Calculated properties

We ran DFT-PBEsol on MoCo2 (#227) and found that its cell parameter a is 6.544 Å, its volumetric mass density is 10.13 g/cm^3, its ⟨d_NN⟩ is 2.447 Å, its minimum first-shell distance around Co is 2.314 Å and its first-shell Co bond distance (max.) is 2.314 Å.
We ran DFT-r2SCAN on ordered PbZr0.5Ti0.5O3 (#25) (under biaxial strain of +1.5% in the (001) plane) (remark: doubtful: the cells may differ in a second way, such as a distortion that only some of them made, so their differences needn't come from the stated change) and found that its effective mass of electrons is 1.01 m₀.
When Al (#225) is calculated with PET-OMAD-S (machine-learned potential), the G_Hill is 37.25 GPa, the polycrystalline Young's modulus (Hill) is 96.98 GPa, the single-crystal elastic constant C11 is 122.0 GPa, the single-crystal elastic constant C12 is 61.32 GPa and the single-crystal elastic constant C44 is 42.71 GPa. In the lab, Al (Fm-3m) shows a shear modulus of 26.1 GPa (293 K), a Young's modulus of 70 GPa (bulk), a C11 of 107.3 GPa (fcc, single crystal, 298 K), a C12 of 61 GPa (fcc, single crystal, 298 K) and a C44 of 28.4 GPa (fcc, single crystal, 298 K).
When Ba3ZrSn2O9 (#65) is calculated with DFT-PBEsol (remark: doubtful: it includes the strain energy of another functional's geometry), the enthalpy of formation is -2.66 eV atom⁻¹.
We ran DFT-r2SCAN on D023 HfAl3 (#139) (at a pressure of 5 GPa) and found that its electronic density of states near the Fermi level (within about 0.2 eV) is 0.266 states/eV per atom and its melting temperature T_m is 2051 K. In experiments on HfAl3 (I4/mmm) at ambient pressure, the melting point is 1863 K (assessed phase diagram).
When AlSb (#205) is calculated with DFT-PBEsol, the average volume per atom is 26.6 Å³/atom. In the lab, AlSb (F-43m) shows a volume of 28.86 Å³/atom (diffraction).
We ran HSE06@PBE on LiHNb2O6 (#146) and found that its calculated E_g (direct) is 5.127 eV.
We ran DFT-PBEsol on ordered Sc0.5In0.5N (#166) (under biaxial strain of +0.75% in the (0001) plane) (remark: without LO-TO splitting) and found that its highest-frequency Γ mode without LO–TO splitting is 571 1/cm.
When ZnSnAs2 (#115) is calculated with DFT-PBEsol, the bulk modulus K is 62 GPa.
When anti-Ruddlesden–Popper Ca4As2O (I4/mmm) is calculated with DFT-PBE, the effective mass of electrons is 0.25 m₀.
We ran DFT-PBEsol on LaSc5GaN7 (Cm) and found that its enthalpy of formation is -1.61 eV atom⁻¹.
We ran DFT-PBE on TlIn2P3 (#119) (remark: doubtful) and found that its G_Hill is 26.93 GPa, its polycrystalline Young's modulus (Hill) is 69.35 GPa, its single-crystal elastic constant C11 is 96.02 GPa, its single-crystal elastic constant C12 is 25.36 GPa, its single-crystal elastic constant C13 is 42.37 GPa and its single-crystal elastic constant C33 is 77.98 GPa.
We ran DFT-PBEsol on TiCoNi2Al2 (#38) (-1.6% [010] uniaxial strain) and found that its average volume per atom is 12.2 Å³/atom.
We ran DFT (LDA) on HfMoN2 (#164) and found that its bulk modulus K is 330 GPa.
When Ti2NbTa2C5 (R3m) (at 3 GPa) is calculated with DFT-r2SCAN, the ΔV/V_0 is -0.977 %.
When CrVP2 (#164) is calculated with PET-OMat-S (machine-learned potential), the average volume per atom is 12.8 Å³/atom.